massicot (lead(II) oxide) by Boltzmann equation in r2SCAN+rVV10 → Wigner coherence term as a fraction of the total lattice thermal conductivity at 300 K (r2SCAN, Boltzmann transport) 7.00 %, lattice thermal conductivity anisotropy κ_max/κ_min at 300 K (dispersion-corrected r2SCAN) 4.98, r2SCAN BTE phonon thermal conductivity κ_ph in the direction of poorest heat conduction at 300 K 1.37 W m⁻¹ K⁻¹, mean relative phonon linewidth at 300 K (dispersion-corrected r2SCAN) 3.9 %, orientation-averaged phonon thermal conductivity at 300 K from r²SCAN Boltzmann transport calculations 3.87 W m⁻¹ K⁻¹; vs experiment: PbO (phase not stated): thermal conductivity = 2.9 W/(m K) (polycrystal, 311 K)
Ca3Ga2P4 (C2/c) by r2SCAN+rVV10 → density 3.21 g/cm^3, energy above the lowest-energy combination of other phases -2 meV/atom, atomization energy per atom 4.04 eV per atom; vs experiment: density = 3.174 g/cm³ (monoclinic, single crystal, 200 K, X-ray density)
Bi3AsSe2 (C2/c), wavelength: 555, thickness: 200 by PBEsol, for the best-conducting or the mean polarisation (remark: above a zero of ε1 at 6.73 eV that is too damped to count) → lowest plasmon energy (best-conducting or mean polarization) 16.64 eV
antimony telluride (Pnma), (1 0 1) face by r2SCAN+rVV10 → γ_surf 0.24 J/m²
Zn2In2O5 (R3m) by HSE06 → calculated E_g^dir 2.46 eV
grossular garnet Ca3Al2Si3O12 by r2SCAN+rVV10 → average volume per atom 10.3 Å³ per atom; vs experiment: volume = 10.37 Å³/atom (103 K, diffraction)
Mn2Pt5Zn (P4/mmm) by r2SCAN → median-to-maximum ratio of the plasma frequencies along the three principal axes 1, solar absorptance α_s (flat surface) 39 %, daylight transmittance at a film thickness of 10 nm 15 %, plasmonic quality factor −ε_1/ε_2 at 633 nm 0.00, reflectivity at 633 nm 61 %, polarization contrast in reflectance at 633 nm 7 points
Li2CuSn (Fm-3m) by r2SCAN → √⟨v_F²⟩ 10.81 10⁵ m/s, plasma frequency along the a axis 7.51 eV, plasma frequency along the b axis 7.51 eV, plasma frequency for light polarized along c 7.51 eV
Y3Cu5 (Cmcm), (0 1 0) face by r2SCAN → work function Φ 2.93 eV
MnFe3Al4 (I4/mmm), (2 1 1) face by r2SCAN → γ_surf 1.95 J/m²
Sc4SbTe4 (C2/m), (3 1 -2) face by r2SCAN+rVV10 → work function Φ 4.01 eV
Cu3BSe4 (I-42m) by r2SCAN, with independent particles → 193 nm k value of the film 1.45, thin-film refractive index (n) at λ = 193 nm 2.15
monoclinic Ba2BiTaO6, (1 1 1) face by r2SCAN → IP 5.62 eV
CsMo6Se7 (R-3), (11-20) surface by r2SCAN → γ_surf 0.27 J/m²
Cu2GeTeS2 (Imm2) by r2SCAN → calculated E_g^dir 0.48 eV
alpha-bismuth oxide (P21/c) by HSE06 → calculated E_g^dir 3.69 eV, calculated E_gap with SO coupling 3.27 eV, density 9.08 g/cm^3, energy above the lowest-energy combination of other phases 7 meV/atom; vs experiment: band gap = 2.85 eV (α, monoclinic), density = 9.371 g/cm³ (α (bismite), 298 K, X-ray density); Bi2O3 (β, tetragonal, P-421c): band gap = 2.58 eV
Zr10Al3Sb3 (P-62m) by the Boltzmann equation for a metal (r2SCAN, scaled by Ziman's formula, with PBEsol's spin-orbit correction) → ρ_ph(77 K) from Ziman's formula (r2SCAN, with any SOC correction) 10.65 μΩ-cm
CaAu8Bi3 (R3m), (0001) face by r2SCAN+rVV10 → γ_surf 0.94 J/m²
MgBe2Te3 (Cmc21) by HSE06 → calculated electronic band gap 3.16 eV
Na2MgSi3O8 (P21) by HSE06 → total magnetic moment per atom 0.00 μB/atom
Li2Cu3Si (R-3m) by r2SCAN → density 4.88 g/cm^3, energy above the lowest-energy combination of other phases -7 meV/atom, atomization energy per atom 3.45 eV per atom, DOS at E_F 0.36 per eV per atom
BiSn3Te4 (R-3m), (01-18) face by r2SCAN+rVV10 → work function Φ 4.12 eV
BaY2O2 (I4/mmm) by r2SCAN+rVV10 → imaginary part of the interband dielectric function averaged over 800–2500 nm 16.8, average C_abs/V of a small sphere in water (λ = 700–1350 nm) 19.3 μm² per μm³, average C_abs/V of a small sphere in water (λ = 400–700 nm) 34.7 μm² per μm³
SrMo2O4(AsO4)2 (P21/c) by r2SCAN → density 4.33 g/cm^3, energy above the lowest-energy combination of other phases 23 meV/atom, atomization energy per atom 5.09 eV per atom